Calculated properties

zincblende ZnO, at 3 GPa | DFT-PBE | reciprocal of the direction-averaged inverse hole effective mass: 0.391 m₀ [experimental value: ZnO (wurtzite, P63mc) at ambient pressure: hole mass 0.58 m_e]
ScInAl2N4 [R3m] | RPBE | reciprocal of the direction-averaged inverse hole effective mass: 0.693 m₀
cadmium telluride (CdTe), at 4 GPa | DFT (LDA) | reciprocal of the direction-averaged inverse hole effective mass: 0.153 m₀ [experimental value: CdTe (F-43m) at ambient pressure: hole mass 0.72 mₑ (of the heavy hole)]
scandium indium nitride (ScInN2) [#166] | DFT (LDA) | reciprocal of the direction-averaged inverse hole effective mass: 0.410 m₀